Simulation summary

compound & symmetry & case & lab value & theory & remark & result \\
\hline
HgCdS2 & P4/mmm & - & - & GGA-PBE & - & energy of formation -0.37 eV per atom \\
LiPd & P-6m2 & - & - & PBE+D2 & - & density of states within about 0.2 eV of the Fermi level 0.295 states/eV per atom; mean Fermi velocity 7.759 10⁵ m/s \\
spinel Mg2SiO4 & - & - & Mg2SiO4 (forsterite, Pnma): band gap = 7.8 eV & HSE & - & calculated band gap 6.91 eV \\
Hf3ZrO8 & P-4m2 & biaxially strained by -2.4% in the (001) plane & - & GGA-PBE & - & calculated smallest direct gap 4.529 eV \\
CaC2-type BaO2 & - & biaxially strained by +0.8% in the (100) plane & - & MACE-MPA-0 (machine-learned potential) & - & energy relative to the unstrained cell 1.011 meV/atom; mean in-plane stress, positive in tension 1.149 GPa \\
3R-CuInO2 & - & biaxially strained by -1% in the (10-10) plane & - & GGA-PBEsol & - & energy relative to the unstrained cell 2.606 meV/atom; mean in-plane stress, positive in tension -2.776 GPa \\
TaNbMoP3 & Amm2 & -1% uniaxial strain along [100] & - & r²SCAN & - & volume 15.3 Å³ per atom \\
HfTiO4 & Pc & - & HfTiO4 (orthorhombic alpha-PbO2 type, disordered, Pbcn): formation enthalpy = -2034 kJ/mol (powder, 298 K, oxide-melt solution calorimetry with tabulated oxide enthalpies) & GGA-PBE & doubtful: it includes the strain energy of another functional's geometry & energy of formation -3.29 eV per atom \\
α-CsCl & - & biaxially strained by +1.5% in the (110) plane & unstrained CsCl (Pm-3m): volume = 35.04 Å³/atom (diffraction) & r²SCAN & - & volume 36.2 Å³ per atom \\
ZrSnSi2O8 & Pm & - & - & r²SCAN & - & volume 10.1 Å³ per atom \\
TaCrN2 & P-6 & - & - & LAK & doubtful: it includes the strain energy of another functional's geometry & energy of formation -0.63 eV per atom \\
B2NP & R3m & biaxially strained by -2% in the (0001) plane & - & PET-MAD-S 1.6 (machine-learned potential) & - & energy relative to the unstrained cell 11.25 meV/atom; mean in-plane stress, positive in tension -10.31 GPa \\
Sc2Co21B6 & Fm-3m & - & - & GGA-PBE & - & volume 10.1 Å³ per atom \\
LaYAl2O6 & I-42m & - & - & GGA-PBE & - & mean electron mass 0.68 electron masses \\
L12 Fe3Ga & Pm-3m & -0.75% biaxial strain in the (001) plane & unstrained Fe3Ga (Pm-3m): volume = 12.45 Å³/atom (diffraction) & GGA-PBEsol & - & volume 11.8 Å³ per atom \\
NiAs2S6 & P-31m & - & - & RPBE & - & volume 19.4 Å³ per atom \\